With rev-vdW-DF2, we obtain for a two-dimensional (2D) nanosheet of tetragonal GeO (germanium(II) oxide) in P4/nmm, No. 129 (layer count 1) an ionization energy of 5.72 eV.
Calculations on the (100) face of tetragonal LaSi2NbO8 in I-4m2, No. 119 (3.4 Å thick layer) with HSE06@PBE yield an ionization energy of 7.94 eV.
Calculations on the (001) face of wolframite indium tantalate (7.8 Å thick layer) with optB88-vdW yield an ionization energy of 6.61 eV.
Calculations on a sheet of hexagonal GaTe in P63/mmc (2 layers) with PBE+D3(BJ) yield an ionization energy of 4.89 eV. Experiment gives GaTe (C2/m) an ionisation energy of 4.95 eV.
Calculations on the (111) face of cubic strontium chloride (4.0 Å thick layer) with DFT-PBEsol yield an ionization energy of 7.21 eV.
Calculations on the (11-20) face of rhombohedral InBP2 in R3m, No. 160 (5.5 Å thick layer) with DFT-PBEsol yield an ionization energy of 4.30 eV.
Calculations on a (110) slab of BN (boron nitride) (~8 Å thick) with LAK yield an ionization energy of 6.85 eV.
Calculations on the (010) face of monoclinic LaYO3 (lanthanum yttrium oxide) in P21/m, No. 11 (5.6 Å thick layer) with DFT-r2SCAN yield an ionization energy of 3.96 eV.
With PBE+D3, we obtain for the (001) face of orthorhombic perovskite strontium stannate in Pnma, No. 62 (5.8 Å thick layer) an ionization energy of 5.27 eV. When SrSnO3 (Pnma) is measured, the ionisation energy is 7.923 eV (film, 11 nm, in situ UPS).
Calculations on the (0001) face of α-quartz germanium oxide in P3221, No. 154 (9.5 Å thick layer) with PBE0@PBE yield an ionization energy of 9.96 eV.
Calculations on the (100) face of monoclinic InGaAlN3 in P21, No. 4 (14.7 Å thick layer) with HSE06@PBE yield an ionization energy of 6.39 eV.
Calculations on the (100) face of tetragonal MgTa2O6 (magnesium tantalate) in P42/mnm, No. 136 (4.7 Å thick layer) with DFT-PBEsol yield an ionization energy of 8.07 eV.
With DFT-PBEsol, we obtain for the (100) surface of Zn5Se3Te2 in Imm2 (6.2 Å film) an ionization energy of 5.48 eV.
With DFT-r2SCAN, we obtain for the (110) surface of 3C-SiC in F-43m (6.2 Å film, hydrogen-capped) an ionization energy of 5.36 eV.
With DFT-PBE, we obtain for a two-dimensional (2D) nanosheet of WSeTe (remark: doubtful) an ionization energy of 5.27 eV.
Calculations on the (001) face of cubic PdTe2 (palladium ditelluride) in Pa-3, No. 205 (6.8 Å thick layer) with DFT-r2SCAN yield an ionization energy of 5.05 eV.